Computed values

Within HSE06@PBE, Al4GeO8(001) (C2/m, #12) (22.7 Å slab) is found to have a calculated minimum direct energy gap of 3.992 eV.

As measured, bulk NaNbO3 (Pbcm) has a smallest direct gap of 4.45 eV (295 K, spectroscopic ellipsometry). Within HSE06@PBE, a (11-20)-oriented surface of sodium niobium oxide (NaNbO3) (R3c, #161) (11.0 Å slab) is found to have a calculated minimum direct energy gap of 4.423 eV.

In the lab, GaTe0.5Se0.5 (alloy, monoclinic, C2/m) shows a band gap of 1.8 eV (nanostructure, photoluminescence). Within HSE06@PBE, a sheet of Ga2TeSe (P3m1) (4 layers) is found to have a calculated minimum direct energy gap of 0.986 eV.

gallium aluminum phosphide (GaAl2P3) (P3m1, #156) was studied in DFT (LDA), where its calculated minimum direct energy gap equals 2.035 eV.

Within MS2, strontium hydride (SrH2) (Fm-3m, #225) is found to have a calculated minimum direct energy gap of 3.403 eV.

Experiment gives bulk MgTe (β, wurtzite, P63mc) a band gap of 3.49 eV (direct). Within HSE06@PBE, wurtzite MgTe(10-10) (P6_3mc, #186) (16.0 Å slab) is found to have a calculated minimum direct energy gap of 3.160 eV.

Within DFT (PBEsol), lithium copper oxide (LiCuO) (I4/mmm, #139) is found to have a calculated minimum direct energy gap of 1.713 eV.

Within PBE+D3(BJ), a 2D sheet of indium gallium selenide (InGa5Se6) (Cm, #8) (layer count 2) is found to have a calculated minimum direct energy gap of 1.418 eV.

Measurements on TiO2 (anatase, I41/amd) find a smallest direct gap of 3.5 eV. Within DFT (PBE), TiO2(B) (C2/m, #12) is found to have a calculated minimum direct energy gap of 2.937 eV.

Within HSE06@PBE, the (010) surface of NaAlO2 (Pna21) (10.6 Å film) is found to have a calculated minimum direct energy gap of 4.681 eV.

Experiment gives SiC (3C, F-43m) a smallest direct gap of 6.0 eV (298 K). Within HSE06@PBE, wurtzite SiC is found to have a calculated minimum direct energy gap of 5.127 eV.

In the lab, SnS2 (CdI2 type, P-3m1) shows a smallest direct gap of 2.88 eV (single crystal, forbidden direct transitions, optical absorption). 4H-SnS2 was studied in PBE+D3, where its calculated minimum direct energy gap equals 1.445 eV.